First-principles data

Crystal  Symmetry  Theory  Formation energy [eV per atom]  lab value
KTlAl2O4  R-3, no. 148  DFT (r2SCAN)  -2.57  -
EuAsCl  Pnma, no. 62  DFT (PBE)  -1.58  -
SmAgS2  P-3m1  vdW-DF-cx  -1.31  -
LaMnNi4  P63/mmc, no. 194  DFT (r2SCAN)  -0.23  LaMnNi4 (P6/mmm): formation enthalpy -32 kcal/mol (298 K, aluminum solution calorimetry)
Rb5Co2S6  C2/m, no. 12  DFT (r2SCAN)  -0.96  -
Cs2CuSb  P3121, no. 152  HSEsol  -0.35  -
Fe9Co4Si3  Fm-3m  DFT (r2SCAN)  -0.26  -
CsAu  P63/mmc, no. 194  DFT (r2SCAN)  -0.28  -
Sc3Cu4Si2B2  Immm  DFT (r2SCAN)  -0.46  -
Cu3NbSe4  I-42m, no. 121  hybrid DFT (HSE06)  -0.49  -
KMgI3  R-3, no. 148  r2SCAN+rVV10  -1.36  -
K2NaSb  P42/mmc  r2SCAN+rVV10  -0.54  -
Rb7Fe2F11  C2/c, no. 15  r2SCAN+U  -2.83  -
ZnOsS3  Pmc21, no. 26  DFT (r2SCAN)  -0.39  -
LiNi2AlO6  C2/m  r2SCAN+rVV10  -1.74  -
PbO2  Pnma, no. 62  r2SCAN+rVV10  -0.96  PbO2 (PbO2-I, P42/mnm): formation enthalpy -0.9483 eV/atom (powder, 298 K, reaction calorimetry)